Simulation summary

Re2MoSe4Te2 (space group P3m1); r2SCAN+rVV10; volume: 23 Å³ per atom
AlCd2GaHf2Ti2 (space group Pmm2, no. 25); DFT-HSE06; volume: 18 Å³ per atom
Cl6FeTl (space group R-3, no. 148); DFT-r2SCAN; volume: 24 Å³ per atom
NbV5 (space group P-3m1, no. 164), [0001] axis strained uniaxially by +2%; DFT-r2SCAN; volume: 14 Å³ per atom
Cu3S5SeY3 (space group P31m, no. 157); DFT-HSE06; volume: 21 Å³ per atom
CoFe2Ni (space group P4/mmm, no. 123), (110) biaxial strain, ε = -4.5%; EAM (force field) (remark: doubtful: it relaxed to a cell whose proportions differ from the given one's by over 8%); volume: 11 Å³ per atom
C4In8S2SeTe (space group Imm2, no. 44); PET-OMAD-S (machine-learned potential); volume: 18 Å³ per atom
ordered Hf3Te0.75S0.25 (space group P1, no. 1), (001) biaxial strain, ε = +2.4%; DFT-r2SCAN; volume: 22 Å³ per atom
S4WZr (space group Cmm2, no. 35); GFN1-xTB (tight binding) (remark: doubtful: it relaxed to a cell whose proportions differ from the given one's by over 8%); volume: 19 Å³ per atom
Ga2Ir3Ta (space group P4/mmm, no. 123), under an applied pressure of 5 GPa; DFT-PBEsol; volume: 14 Å³ per atom
MoReSe8W2 (space group Imm2, no. 44); GFN1-xTB (tight binding) (remark: doubtful: it relaxed to a cell whose proportions differ from the given one's by over 8%); volume: 19 Å³ per atom
BiGaS4 (space group Cmmm, no. 65); WC; volume: 23 Å³ per atom
HfPbRb2Se4 (space group P1, no. 1); DFT-r2SCAN; volume: 30 Å³ per atom
CrRh5 (space group P4/mmm, no. 123); MS-B86bl; volume: 13 Å³ per atom
C2H18CdN2O12S2 (space group P-1, no. 2), (001) biaxial strain, ε = -0.8%; PET-OMat-S+D3(BJ) (machine-learned potential); volume: 9 Å³ per atom [measured: unstrained C2H18CdN2O12S2 (P-1): volume 9.09 Å³/atom (293 K, diffraction)]
AlNNb (space group P4/nmm, no. 129); DFT-HSE06; volume: 12 Å³ per atom
Y3ScO6 (space group R3), +0.8% uniaxial strain along [0001]; r2SCAN+D3(BJ)-ATM; volume: 14 Å³ per atom
AuCu2GaS4 (space group I-42m), +2% biaxial strain in the (001) plane; DFT-PBEsol; volume: 19 Å³ per atom
AuGe4Rb3 (space group Pmmn, no. 59); DFT (LDA); volume: 31 Å³ per atom [measured: volume 32.68 Å³/atom (diffraction)]
AuCuI6Rb2 (space group I4/mmm, no. 139); DFT-HSE06; volume: 42 Å³ per atom
Se2Te2V3 (space group C2/m, no. 12), antiferromagnetic order between adjacent (010) planes; DFT-PBEsol; volume: 19 Å³ per atom
Sn3Ta5 (space group I4/mcm, no. 140); PET-MAD-S 1.6 (machine-learned potential); volume: 19 Å³ per atom
Al5Sb3Te3 (space group Pmm2, no. 25); DFT-r2SCAN; volume: 31 Å³ per atom
ordered Mg0.25Cd0.75O (space group Cmmm, no. 65), P2/m-ordered; N12; volume: 12 Å³ per atom
AlTe (space group Fm-3m); BEEF-vdW; volume: 26 Å³ per atom
Zn2SnPbAs2Sb2 (space group C2); PET-OMAD-S (machine-learned potential); volume: 29 Å³ per atom
CdCu4Ge2S2Se6Zn (space group Cm, no. 8), under an applied pressure of 3 GPa; DFT-HSE06; volume: 21 Å³ per atom
BiCsInTl (space group R3m, no. 160); DFT-PBEsol; volume: 39 Å³ per atom
Sc2Cu2GeSiSb2 (space group P-4m2); DFT-PBEsol; volume: 18 Å³ per atom
chalcopyrite cadmium germanium phosphide (space group I-42d, no. 122), (110) biaxial strain, ε = +1.6%; DFT-r2SCAN; volume: 23 Å³ per atom [measured: unstrained CdGeP2 (I-42d): volume 22.15 Å³/atom (diffraction)]
Ca3CdZn3 (space group Imm2, no. 44); WC; volume: 24 Å³ per atom
LaLuAsBi (space group R3m); DFT-PBEsol; volume: 28 Å³ per atom